Simulation summary

## cubic perovskite SrRuO3
PBEsol results
atomic volume: 12 A^3/atom
expt.: SrRuO3 (Pnma): volume = 12.08 Å³/atom (diffraction)